[r2SCAN meta-GGA] BaSn4Te3S2 (space group R-3m): volume = 31.0 Å³ per atom
[r²SCAN+rVV10] Zr4P3Te2 (space group P-3m1): volume = 22.1 Å³ per atom
[r²SCAN+rVV10] CsRbSn2Bi2 (space group P-6m2): volume = 41.4 Å³ per atom
[r²SCAN+rVV10] BaPbI (space group P4/nmm): volume = 39.1 Å³ per atom
[r²SCAN+rVV10] Na2AgBi (space group P63/mmc): volume = 26.5 Å³ per atom
[DFT (PBE)] Sr2ZnMoN4 (space group I-4): volume = 16.1 Å³ per atom
[r2SCAN meta-GGA] VNiB2 (space group Pnma): volume = 8.6 Å³ per atom
[r²SCAN+rVV10] GeTe (space group Cmc21): volume = 26.8 Å³ per atom [experiment: GeTe (Fm-3m): volume 27.27 Å³/atom (diffraction)]
[DFT (PBEsol)] RbRuHgAs (space group P4/nmm): volume = 25.9 Å³ per atom
[r2SCAN meta-GGA] Zr3IrGa5 (space group P-62m): volume = 17.3 Å³ per atom
[r²SCAN+rVV10] Pb2SeBr2 (space group P-3m1): volume = 32.6 Å³ per atom
[HSE06 hybrid DFT] MgBe(CN2)2 (space group C222): volume = 11.6 Å³ per atom
[r2SCAN meta-GGA] GaSbO4 (space group Cmmm): volume = 10.8 Å³ per atom
[r2SCAN meta-GGA] ThUB24 (space group P4/mmm): volume = 8.2 Å³ per atom
[r²SCAN+rVV10] Li4CeSi2 (space group R-3m): volume = 18.1 Å³ per atom
[r²SCAN+rVV10] KNaBi2 (space group P21/c): volume = 35.2 Å³ per atom